Simulation summary

We ran r2SCAN+D3(BJ) on CaMg$_2$NSb (P4/mmm, tetragonal) and found that its atomic volume is 18.3 Å3/atom.

We ran GGA-PBEsol on CsZnTlF$_4$ (I4mm, tetragonal) and found that its atomic volume is 18.0 Å3/atom.

We ran HSE on Au$_4$SnSb (P4mm, tetragonal) (remark: doubtful: it relaxed to a cell whose proportions differ from the given one's by over 8%) and found that its atomic volume is 20.8 Å3/atom.

We ran r2SCAN+rVV10 on 2H-WTe2 (P63/mmc) (-0.8% uniaxial strain along [0001]) and found that its atomic volume is 25.5 Å3/atom.

We ran mBEEF on HfMnCuRh (F$\bar{4}$3m, cubic) and found that its atomic volume is 15.3 Å3/atom.

We ran r²SCAN on delafossite YCuO$_2$ (R$\bar{3}$m, rhombohedral) and found that its atomic volume is 15.3 Å3/atom.

We ran HSE on LuCuSi (P6$_3$mc, hexagonal) ((0001) plane strained biaxially by +3%) and found that its atomic volume is 18.0 Å3/atom. When unstrained LuCuSi (P63/mmc) is measured, the volume is 17.33 Å³/atom (diffraction).

When Cd$_2$Si$_2$PSb$_2$As (C2, monoclinic) is calculated with r2SCAN+SOC, the atomic volume is 26.2 Å3/atom.

We ran r²SCAN on barium zincate (Cmcm, orthorhombic) (under 5 GPa) and found that its atomic volume is 14.8 Å3/atom. Experimentally, BaZnO2 (P3121) at ambient pressure has a volume of 17.00 Å³/atom (diffraction).

We ran r²SCAN on ordered Ga$_{0.2}$Al$_{0.8}$P (I$\bar{4}$, tetragonal) ((110) plane strained biaxially by -0.5%) and found that its atomic volume is 20.4 Å3/atom.

When Mg3Cu2In (P4/mmm) is calculated with DFT-LDA, the atomic volume is 16.8 Å3/atom.

We ran mBEEF on cobalt pyroarsenate (C2/m, monoclinic) (under 15 GPa) (remark: doubtful: the cell isn't fully relaxed) and found that its atomic volume is 10.8 Å3/atom. When Co2As2O7 (P-1) at ambient pressure is measured, the volume is 11.81 Å³/atom (295 K, diffraction).

We ran TM on Rh7In (Fm-3m) and found that its atomic volume is 14.3 Å3/atom.

When ZnAsP (Cm, monoclinic) is calculated with vdW-DF3-opt2, the atomic volume is 17.9 Å3/atom.

We ran r²SCAN on In2Si2O7 (C2/m) and found that its atomic volume is 12.0 Å3/atom. In experiments on it, the volume is 11.89 Å³/atom (300 K, diffraction).

We ran r²SCAN on Al$_5$Sn (Cmmm, orthorhombic) and found that its atomic volume is 17.8 Å3/atom.

When YMn₂O₆ (P3̄1m) is calculated with GGA-PBEsol, the atomic volume is 11.0 Å3/atom.

We ran r2SCAN+D3(BJ) on antiperovskite Ca3SnO (Pm-3m) (+2.25% biaxial strain in the (110) plane) and found that its atomic volume is 22.8 Å3/atom. In the lab, unstrained Ca3SnO (Pm-3m) shows a volume of 22.59 Å³/atom (diffraction).

When NaLi$_2$MoF$_6$ (R$\bar{3}$, rhombohedral) ([0001] axis strained uniaxially by +3%) is calculated with LC-ωPBE, the atomic volume is 12.4 Å3/atom.

When Na$_6$OTe$_2$ (P$\bar{3}$m1, trigonal) is calculated with SevenNet-l3i5+D3(BJ) (machine-learned potential), the atomic volume is 22.3 Å3/atom.

When copper(I) oxide (Fm$\bar{3}$m, cubic) is calculated with r²SCAN, the atomic volume is 11.0 Å3/atom. Experiment gives Cu2O (Pn-3m) a volume of 12.96 Å³/atom (diffraction).

We ran r2SCAN-L on SbAsP$_6$ (R3, rhombohedral) and found that its atomic volume is 22.1 Å3/atom.

We ran SevenNet-0 (machine-learned potential) on MgRuGa (I4mm) and found that its atomic volume is 16.2 Å3/atom.

We ran r²SCAN on InGa$_6$P$_5$As$_2$ (R3m, rhombohedral) ([11$\bar{2}$0] axis strained uniaxially by -1.5%) and found that its atomic volume is 21.5 Å3/atom.